| formula | space group | case | theory | remark | result | experimental value |
|---|---|---|---|---|---|---|
| hcp Mg | - | - | RPBE | - | mean atomic volume 23.6 Å^3/atom | volume = 23.79 Å³/atom (diffraction) |
| C₂SiTi | R3m, #160 | - | DFT (PBEsol) | - | second-order elastic constant C13 102.4 GPa; second-order elastic constant C33 376.7 GPa; second-order elastic constant C44 26.93 GPa; Voigt-Reuss-Hill Poisson ratio ν_VRH 0.341 | - |
| hcp La | P63/mmc | - | DFT (PBEsol) | - | mean atomic volume 34.5 Å^3/atom | La (Fm-3m): volume = 37.30 Å³/atom (diffraction) |
| L12 In₃Sc | - | - | DFT (PBEsol) | - | bulk modulus B_0 66 GPa | - |
| Li3Sb | Fm-3m | +0.8% biaxial strain in the (001) plane | DFT (PBEsol) | - | mean atomic volume 17.2 Å^3/atom | unstrained Li3Sb (Fm-3m): volume = 17.75 Å³/atom (diffraction) |
| Ag₂Mo | Immm, #71 | - | DFT (PBEsol) | - | lowest zone-centre optic mode frequency (negative when imaginary) 90.40 1/cm | - |
| B₃N₂P | I4̄m2, #119 | -2% biaxial strain parallel to (100) | DFT (PBEsol) | - | polycrystalline longitudinal sound velocity 13.90 km s⁻¹; transverse acoustic velocity v_T in polycrystalline form 8.803 km s⁻¹; Debye temperature from elastic constants 1483 K | - |
| Ga2PSb | P3m1 | on the lattice of In2PSb | DFT (PBEsol) | - | calculated band gap E_g 0.00 eV | - |
| ordered Mg₀.₅Zn₀.₅O | P4/mmm, #123 | - | MS2 | - | m_e* 0.23 m₀ | - |
| Nb₂TaW | F4̄3m, #216 | - | DFT (PBEsol) | - | density of electronic states g(E) within roughly 0.2 eV on either side of the Fermi level 1.044 states/eV per atom; mean carrier speed at the Fermi energy 6.148 10⁵ m/s; intraband plasma frequency ω_p (isotropic average) 8.630 eV; (ρλ)_avg over directions 4.842 10⁻¹⁶ Ω m² | - |
| GeTiW | R3m, #160 | - | MACE-MPA-0 (machine-learned potential) | doubtful: it relaxed to a cell whose proportions differ from the given one's by over 8%; without LO-TO splitting | highest optical phonon frequency at Γ 251 1/cm | - |
| wurtzite BN | - | - | HSE06 hybrid DFT | - | calculated band gap E_g 6.53 eV | BN (hexagonal, P63/mmc): band gap = 5.96 eV (quasi-direct) |
| ordered InP₀.₅As₀.₅ | I4̄2d, #122 | - | PET-OMAD-S (machine-learned potential) | - | second-order elastic constant C44 38.96 GPa; Voigt-Reuss-Hill Poisson ratio ν_VRH 0.292; empirically estimated Vickers hardness 4.320 GPa; polycrystalline longitudinal sound velocity 4.328 km s⁻¹; transverse acoustic velocity v_T in polycrystalline form 2.345 km s⁻¹; Debye temperature from elastic constants 260.4 K | - |
| TaO | Pm-3m | - | PET-OMAD-S (machine-learned potential) | - | mean atomic volume 12.2 Å^3/atom | TaO (Fm-3m): volume = 10.50 Å³/atom (diffraction) |
| Na2AuSn | F-43m | - | PET-OMAD-S (machine-learned potential) | - | E_form -0.27 eV/atom | - |
| chalcopyrite AgAlTe₂ | - | - | DFT (PBEsol) | - | E_form -0.30 eV/atom | - |
| LaZn | Pm3̄m, #221 | -1% biaxial strain parallel to (110) | DFT (PBE) | - | density of electronic states g(E) within roughly 0.2 eV on either side of the Fermi level 0.989 states/eV per atom; mean carrier speed at the Fermi energy 4.483 10⁵ m/s | - |
| δ-H₂Ti | Fm3̄m, #225 | -1% biaxial strain parallel to (001) | r2SCAN meta-GGA | - | ρ_0λ within the basal plane 13.43 10⁻¹⁶ Ω m²; c-axis resistivity scaling figure of merit (ρ_0λ) 12.52 10⁻¹⁶ Ω m²; strain-induced change in total energy -1.492 meV per atom; half-trace of the in-plane stress tensor (compression negative) 1.727 GPa | - |
| Al₂N₃Sc | I4̄m2, #119 | - | DFT (PBEsol) | - | lowest zone-centre optic mode frequency (negative when imaginary) 208.0 1/cm; direction-averaged optical dielectric constant 5.561; isotropically averaged refractive index n(λ → ∞) 2.358; refractive index difference n_e − n_o 0.033 | - |
| gray tin (Sn) | - | - | DFT-LDA | - | mean atomic volume 33.6 Å^3/atom | volume = 34.19 Å³/atom (diffraction) |
| fcc HNi | - | - | r2SCAN meta-GGA | - | density of electronic states g(E) within roughly 0.2 eV on either side of the Fermi level 0.379 states/eV per atom; mean carrier speed at the Fermi energy 4.449 10⁵ m/s; intraband plasma frequency ω_p (isotropic average) 5.835 eV; (ρλ)_avg over directions 6.953 10⁻¹⁶ Ω m² | - |
| Mo₂PtTi | P4₂/mmc, #131 | - | PET-MAD-S 1.6 (machine-learned potential) | - | mean atomic volume 15.6 Å^3/atom | - |
| VWSi4 | P4/mmm | - | r2SCAN meta-GGA | without LO-TO splitting | highest optical phonon frequency at Γ 440 1/cm | - |
| YSc2AlN4 | Cmmm | - | PBE0 | - | calculated minimum direct band gap 1.964 eV | - |